Compound & Space group & Case & Functional & Cell volume per atom [Å^3/atom] & measured \\
\hline
wurtzite CdSe & P63mc & +3% uniaxial strain along [0001] & PBEsol & 28 & unstrained CdSe (P63mc): volume 28.05 Å³/atom (diffraction) \\
CrGeMg$_2$O$_5$ & P4/nmm, no. 129 & - & PBE+U & 12 & - \\
ordered Sc$_{0.8}$In$_{0.2}$N & R-3m, no. 166 & -1% axial strain in the [11-20] direction & PET-OMAD-S (machine-learned potential) & 11 & - \\
wurtzite SiGe & P63mc & +1.2% biaxial strain in the (11-20) plane & LDA & 22 & - \\
ordered Zr$_{0.5}$Ti$_{0.5}$N & P-6m2, no. 187 & -0.75% biaxial strain parallel to (0001) & PET-OMAD-S (machine-learned potential) & 10 & - \\
γ-copper(I) bromide & F-43m, no. 216 & - & PBEsol & 22 & volume 23.03 Å³/atom (diffraction) \\
ClINi & R3m, no. 160 & - & PET-OMat-S+D3(BJ) (machine-learned potential) & 23 & - \\
ordered In$_{0.6}$Al$_{0.4}$P & R3m, no. 160 & - & GFN1-xTB (tight binding) & 24 & - \\
platinum monogermanide (PtGe) & I-4m2, no. 119 & - & r²SCAN & 17 & PtGe (Pnma): volume 16.08 Å³/atom (diffraction) \\
zirconium silicate (ZrSiO$_4$) & P2$_1$, no. 4 & - & MACE-MPA-0 (machine-learned potential) & 10 & ZrSiO4 (I41/amd): volume 10.95 Å³/atom (diffraction) \\
indium nitride (InN) & - & - & PBEsol & 15 & volume 15.39 Å³/atom (diffraction) \\
Mo2Ru3Ag3 & Amm2 & - & PBEsol & 15 & - \\